Formula & Space group & Case & measured & Theory & Remark & Result \\
\hline
Ti$_4$Fe$_3$RuAl$_8$ & P$\bar{4}$3m & - & - & vdW-DF2 & doubtful: the gap is so narrow that the bands may be inverted & hole mass (harmonic mean over directions) 0.833 m_e \\
Sn4As3S & Cmmm & - & - & DFT (r2SCAN) & - & volume 23.8 Å³ per atom \\
tetragonal BaWO$_4$ & - & Ti on the W site, site fraction 1/8 & - & DFT (r2SCAN) & - & substitution energy 3.37 eV \\
Sc$_4$Cu$_4$Al$_4$In$_3$Sn & Immm & - & - & DFT (PBEsol) & - & volume 17.4 Å³ per atom \\
MgLaAu2Zn2 & P-3m1 & - & - & DFT (r2SCAN) & - & energy of formation -0.62 eV per atom \\
Zn$_6$S$_3$Se$_2$Te & Cm & neutral Te antisite on the S site (site 1 of 3), vs. pure elements, 36 atoms/cell & - & SevenNet-0 (machine-learned potential) & - & defect formation energy 0.81 eV \\
Al2NP & R3m & - & - & LAK & doubtful: it includes the strain energy of another functional's geometry & energy of formation -0.78 eV per atom \\
Ga$_2$PAs(010) surface & P2$_1$/m & 5.9 Å thick film & - & HSE12 & doubtful: it includes the strain energy of another functional's geometry & surface energy 0.89 J/m² \\
Ca$_2$Pd$_4$InSb$_3$ & P$\bar{4}$m2 & neutral Ca antisite on the Pd site (site 2 of 3), 30 atoms/cell & - & hybrid DFT (HSE06) & - & density of states within about 0.4 eV of the Fermi level 0.359 states/eV per atom \\
CrAl$_4$(110) surface & I4/m & 9.1 Å thick film & - & HISS & - & density of states within about 0.2 eV of the Fermi level 0.335 states/eV per atom; spin polarisation near the Fermi level 4.38 %; largest spin moment on one atom 3.546 μB \\
Ga$_2$TeS & P6$_3$mc & - & - & PET-OMat-S+D3(BJ) (machine-learned potential) & - & elastic constant C44 7.66 GPa; Poisson's ratio (Hill average) 0.266 \\
V$_3$C(010) surface & Pnma & 13.1 Å thick film & - & hybrid DFT (HSE06) & - & density of states within about 0.2 eV of the Fermi level 0.528 states/eV per atom \\
CdTiTeO$_6$(11$\bar{2}$0) surface & P312 & 5.2 Å thick film & - & HSEsol & - & electron affinity 5.07 eV \\
InGaZnO$_4$ & R3m & B on the Ga site, site fraction 1/4 & undoped InGaZnO4 (R-3m): band gap = 3.5 eV (single crystal) & hybrid DFT (HSE06) & - & theoretical widest gap near the Fermi level 2.465 eV; theoretical gap between filled and empty levels 2.465 eV \\
AsP$_3$ & P$\bar{1}$ & - & - & rVV10 & - & shear modulus (Hill average) 18.81 GPa; Young's modulus (Hill average) 47.43 GPa; energy of mixing from P and As in the Cmce structure 20.76 meV/atom; Poisson's ratio (Hill average) 0.261 \\
Ta$_7$NbC$_8$ & R$\bar{3}$m & Cl on the C site (site 1 of 4), dopant: Cl, 12.5% & - & r²SCAN+SOC & - & density of states within about 0.4 eV of the Fermi level 0.292 states/eV per atom \\
Ba$_2$AgO$_3$ & Immm & C on the O site (next to 2 Ag), site fraction 1/15 & - & DFT (PBEsol) & - & density of states within about 0.4 eV of the Fermi level 0.261 states/eV per atom \\
BiSO$_3$F(010) surface & P2$_1$/m & 10.6 Å thick film & - & DFT (PBEsol) & - & theoretical smallest direct gap 2.819 eV \\
Ni3Au2In2 & R-3m & Ga substituting for In, 12.5% Ga & - & DFT (LDA) & - & density of states within about 0.4 eV of the Fermi level 0.588 states/eV per atom \\
AlAs & - & - & band gap = 2.16 eV & optB88-vdW+U & - & theoretical widest gap near the Fermi level 1.528 eV; theoretical gap between filled and empty levels 1.528 eV \\
Hf4FeGa & P4/mcc & Al substituting for Ga, 1 in 4 & - & DFT (r2SCAN) & - & substitution energy 0.43 eV \\
In$_3$GaTe$_2$Se$_2$ & Pm & 2D sheet, 2-layer-thick film & - & MVS & - & theoretical smallest direct gap 1.735 eV \\
RhAsTe & P2$_1$3 & - & - & PBEsol+DMFT & - & largest lasting moment of a d shell in the paramagnet 0.035 μB; largest instantaneous moment of a d shell 1.158 μB \\
CoPt$_2$Ge$_4$(010) surface & C2/m & 8.3 Å thick film & - & DFT (LDA) & - & density of states within about 0.2 eV of the Fermi level 0.524 states/eV per atom \\
Mg3Cd3S4Te2 & Pm & neutral S vacancy (next to 3 Cd and 1 Mg), 24-atom cell, from the pure elements & - & DFT (r2SCAN) & - & defect formation energy 3.18 eV \\
V$_3$Cr$_5$ & Im$\bar{3}$m & Ni on the Cr site (next to 8 Cr), site fraction 1/20 & - & MN12-L & - & density of states within about 0.4 eV of the Fermi level 0.770 states/eV per atom \\
Co2PtNi3 & Amm2 & (010) surface, 3.9 Å film & - & DFT (PBEsol) & - & work function 4.81 eV \\
Ti$_2$AlC & R$\bar{3}$m & neutral interstitial N atom, 28 atoms/cell & - & DFT (PBEsol) & - & density of states within about 0.4 eV of the Fermi level 0.472 states/eV per atom \\
Ge$_4$TeS$_3$Se$_4$ & P1 & - & - & PBEsol+D3(BJ) & doubtful: it includes the strain energy of another functional's geometry & energy of formation -0.22 eV per atom \\
K$_5$PdO$_2$I & P4/mmm & neutral I vacancy, 36 atoms/cell & - & DFT (r2SCAN) & - & net spin moment of the cell 1 μB; largest spin moment on one atom 0.011 μB \\
ZnInGeN$_3$ & P2$_1$ & neutral Zn vacancy, vs. pure elements, 36 atoms/cell & - & PET-OMat-S (machine-learned potential) & - & defect formation energy 4.51 eV \\
V$_5$Si(100) surface & Cmmm & 8.1 Å thick film & - & MVS & - & work function 5.02 eV \\